First-principles data

## magnesium thiochromite [C2/m, monoclinic], temperature: 300, grain: 50
Boltzmann equation in the hybrid HSE06 results
remark: without scattering by spins
mean lattice thermal conductivity at 300 K by the Boltzmann equation in HSE06: 10.38 W/(m K)
lattice thermal conductivity in its worst direction at 300 K by the Boltzmann equation in HSE06: 4.78 W/(m K)
ratio of the best direction's lattice thermal conductivity to the worst's at 300 K by the Boltzmann equation in HSE06: 3.24
mean lattice thermal conductivity in HSE06 at 300 K in grains of 50 nm: 6 W/(m K)

## PtSnO4 [Cmmm, orthorhombic], temperature: 300
Boltzmann equation in the hybrid HSE06 results
mean lattice thermal conductivity at 300 K by the Boltzmann equation in HSE06: 55.69 W/(m K)
lattice thermal conductivity in its worst direction at 300 K by the Boltzmann equation in HSE06: 35.40 W/(m K)
ratio of the best direction's lattice thermal conductivity to the worst's at 300 K by the Boltzmann equation in HSE06: 2.58
mean width of the phonons, as a share of their frequency, at 300 K by the Boltzmann equation in HSE06: 0.52 %
share of the lattice thermal conductivity that is tunnelling between modes at 300 K by the Boltzmann equation in HSE06: 0.29 %

## CaBe2Te3 [Cc, monoclinic], temperature: 300
Boltzmann equation in the hybrid HSE06 results
mean lattice thermal conductivity at 300 K by the Boltzmann equation in HSE06: 2.56 W/(m K)
lattice thermal conductivity in its worst direction at 300 K by the Boltzmann equation in HSE06: 2.28 W/(m K)
ratio of the best direction's lattice thermal conductivity to the worst's at 300 K by the Boltzmann equation in HSE06: 1.31
mean width of the phonons, as a share of their frequency, at 300 K by the Boltzmann equation in HSE06: 1.67 %
share of the lattice thermal conductivity that is tunnelling between modes at 300 K by the Boltzmann equation in HSE06: 3.49 %

## MgFeCrO4 [Imma, orthorhombic], temperature: 300
Boltzmann equation in the hybrid HSE06 results
remark: without scattering by spins
mean lattice thermal conductivity at 300 K by the Boltzmann equation in HSE06: 30.80 W/(m K)
lattice thermal conductivity in its worst direction at 300 K by the Boltzmann equation in HSE06: 29.88 W/(m K)
ratio of the best direction's lattice thermal conductivity to the worst's at 300 K by the Boltzmann equation in HSE06: 1.08

## aluminum tetraoxycarbide [Cmc21, orthorhombic], temperature: 300
Boltzmann equation in the hybrid HSE06 results
mean lattice thermal conductivity at 300 K by the Boltzmann equation in HSE06: 48.55 W/(m K)
lattice thermal conductivity in its worst direction at 300 K by the Boltzmann equation in HSE06: 37.91 W/(m K)
ratio of the best direction's lattice thermal conductivity to the worst's at 300 K by the Boltzmann equation in HSE06: 1.60
mean width of the phonons, as a share of their frequency, at 300 K by the Boltzmann equation in HSE06: 0.40 %
share of the lattice thermal conductivity that is tunnelling between modes at 300 K by the Boltzmann equation in HSE06: 1.00 %

## Sr2OTe [P4/nmm, tetragonal], temperature: 300
Boltzmann equation in the hybrid HSE06 results
mean lattice thermal conductivity at 300 K by the Boltzmann equation in HSE06: 3.53 W/(m K)
lattice thermal conductivity in its worst direction at 300 K by the Boltzmann equation in HSE06: 2.72 W/(m K)
ratio of the best direction's lattice thermal conductivity to the worst's at 300 K by the Boltzmann equation in HSE06: 1.44
mean width of the phonons, as a share of their frequency, at 300 K by the Boltzmann equation in HSE06: 2.31 %
share of the lattice thermal conductivity that is tunnelling between modes at 300 K by the Boltzmann equation in HSE06: 4.45 %

## Ba2Sc2O5 [Pbam, orthorhombic], temperature: 300
Boltzmann equation in the hybrid HSE06 results
mean lattice thermal conductivity at 300 K by the Boltzmann equation in HSE06: 3.75 W/(m K)
lattice thermal conductivity in its worst direction at 300 K by the Boltzmann equation in HSE06: 3.44 W/(m K)
ratio of the best direction's lattice thermal conductivity to the worst's at 300 K by the Boltzmann equation in HSE06: 1.24
mean width of the phonons, as a share of their frequency, at 300 K by the Boltzmann equation in HSE06: 2.77 %
share of the lattice thermal conductivity that is tunnelling between modes at 300 K by the Boltzmann equation in HSE06: 12.64 %

## AgPtAsS2 [Cmc21], temperature: 300
Boltzmann equation in the hybrid HSE06 results
mean lattice thermal conductivity at 300 K by the Boltzmann equation in HSE06: 2.05 W/(m K)
lattice thermal conductivity in its worst direction at 300 K by the Boltzmann equation in HSE06: 0.75 W/(m K)
ratio of the best direction's lattice thermal conductivity to the worst's at 300 K by the Boltzmann equation in HSE06: 4.15
mean width of the phonons, as a share of their frequency, at 300 K by the Boltzmann equation in HSE06: 2.54 %
share of the lattice thermal conductivity that is tunnelling between modes at 300 K by the Boltzmann equation in HSE06: 4.45 %

## aluminium tantalate [C2/m, monoclinic], temperature: 300
Boltzmann equation in the hybrid HSE06 results
mean lattice thermal conductivity at 300 K by the Boltzmann equation in HSE06: 17.63 W/(m K)
lattice thermal conductivity in its worst direction at 300 K by the Boltzmann equation in HSE06: 14.49 W/(m K)
ratio of the best direction's lattice thermal conductivity to the worst's at 300 K by the Boltzmann equation in HSE06: 1.59
mean width of the phonons, as a share of their frequency, at 300 K by the Boltzmann equation in HSE06: 1.38 %
share of the lattice thermal conductivity that is tunnelling between modes at 300 K by the Boltzmann equation in HSE06: 1.76 %
experiment: thermal conductivity = 3.9 W/(m K) (polycrystal, 94.5% dense, 298 K, laser flash with DSC heat capacity)

## MgHgSn2P4 [I-4, tetragonal], temperature: 300
Boltzmann equation in the hybrid HSE06 results
mean lattice thermal conductivity at 300 K by the Boltzmann equation in HSE06: 5.69 W/(m K)
lattice thermal conductivity in its worst direction at 300 K by the Boltzmann equation in HSE06: 5.14 W/(m K)
ratio of the best direction's lattice thermal conductivity to the worst's at 300 K by the Boltzmann equation in HSE06: 1.16
mean width of the phonons, as a share of their frequency, at 300 K by the Boltzmann equation in HSE06: 0.75 %
share of the lattice thermal conductivity that is tunnelling between modes at 300 K by the Boltzmann equation in HSE06: 0.97 %

## La3YO6 [Ia-3, cubic], temperature: 300
Boltzmann equation in the hybrid HSE06 results
mean lattice thermal conductivity at 300 K by the Boltzmann equation in HSE06: 6.23 W/(m K)
lattice thermal conductivity in HSE06 at 300 K in the worst direction: 6.23 W/(m K)
ratio of the best direction's lattice thermal conductivity to the worst's at 300 K by the Boltzmann equation in HSE06: 1.00
mean width of the phonons, as a share of their frequency, at 300 K by the Boltzmann equation in HSE06: 2.28 %
share of the lattice thermal conductivity that is tunnelling between modes at 300 K by the Boltzmann equation in HSE06: 10.15 %